First-principles data

- Ba3AgAu in P-1: r2SCAN meta-GGA V/N 41.7 Å³/atom
- C15 SrIr2: r2SCAN meta-GGA incompressibility 160 GPa; vs expt.: bulk modulus = 148.7 GPa (cubic Laves phase C15 (MgCu2 type))